DFT results

With DFT-PBEsol, we obtain for AlC2Nb3 (P63/mmc) a crystal density of 6.930 g cm⁻³, a nearest-neighbor distance averaged over all atoms of 2.288 Å, a lattice parameter along the a axis of 3.094 Å, a lattice parameter c of 19.06 Å and a mean first-shell distance ⟨R⟩ for the Nb site of 2.190 Å.

In experiments on Pt2V (Immm), a = 2.73, b = 3.8, c = 8.323 Å (diffraction, on the paper's own axes). Calculations on MoPt2-type Pt2V with DFT-PBEsol yield a lattice parameter along the a axis of 2.709 Å, a unit-cell parameter b of 3.781 Å, a lattice parameter c of 8.304 Å, a crystal density of 17.22 g cm⁻³ and a nearest-neighbor distance averaged over all atoms of 2.673 Å.

With DFT-PBE, we obtain for GeSiW (I4mm) (+0.5% biaxial strain in the (001) plane) a calculated band gap of 0.00 eV.

With DFT-PBE, we obtain for BrNa2PRb2 (P4mm) (remark: doubtful: the gap is so narrow that the bands may be inverted) a directionally averaged hole effective mass (harmonic mean) of 0.288 m₀.

Calculations on cubic Laves phase LaAl2 (Fd-3m) with DFT-PBE yield a volume per atom of 22.6 Å³ per atom.

With PBE+D3(BJ), we obtain for CuAlAsBr (R3m) a ΔHf of -0.07 eV/atom.

Experiment gives Sb2Te3 (R-3m) a volume of 31.24 Å³/atom (diffraction). With vdW-DF-C09, we obtain for Sb2Te3 (R-3m) a volume per atom of 32.6 Å³ per atom.

Calculations on Ge5Si4Sn (R3m) (+2% biaxial strain in the (0001) plane, other dimensions held) with GFN1-xTB (tight binding) yield an energy relative to the unstrained structure of 9.121 meV per atom and a mean in-plane stress (negative in compression) of 2.904 GPa.

Calculations on AgAu2N (P4/mmm) (+1% biaxial strain in the (001) plane) with DFT-PBE yield a volume per atom of 20.5 Å³ per atom.

With DFT (LDA), we obtain for AlGaO6Sc2 (P-6m2) an effective mass of electrons of 0.58 m₀.

Experiment gives BaO3Zr (Pm-3m) a highest zone-centre phonon of 516 cm⁻¹ (cubic perovskite, single crystal, infrared reflectivity with Kramers-Kronig analysis). Calculations on cubic BaO3Zr with DFT (LDA) (remark: without LO-TO splitting) yield a highest-frequency Γ mode without LO–TO splitting of 523 cm⁻¹.

With optB86b-vdW, we obtain for Al3Pt2 (P-3m1) (-1.6% biaxial strain in the (0001) plane) a DOS near EF (about ±0.2 eV) of 0.172 states/eV per atom, an energy relative to the unstrained structure of 7.030 meV per atom and a mean in-plane stress (negative in compression) of -4.379 GPa.

With DFT-PBE, we obtain for cubic perovskite Cl3CsHg (-0.75% uniaxial strain along [110]) an energy relative to the unstrained structure of 0.141 meV per atom and a uniaxial stress (tension positive) of -0.185 GPa.

With DFT-PBE, we obtain for HgMgSeTe (R3m) a calculated band gap of 0.20 eV.

Calculations on B2C2Ge3Zn3 (P-6m2) with DFT-PBEsol yield a lattice parameter along the a axis of 3.473 Å, a lattice parameter c of 12.23 Å, a crystal density of 5.976 g cm⁻³ and a nearest-neighbor distance averaged over all atoms of 2.077 Å.

In the lab, Li2S4SnSr (I-42m) at ambient pressure shows a band gap of 3.1 eV (powder, optical absorption edge). With HSE06@PBE, we obtain for Li2S4SnSr (I-42m) (at 2 GPa) a calculated minimum vertical band gap of 3.578 eV.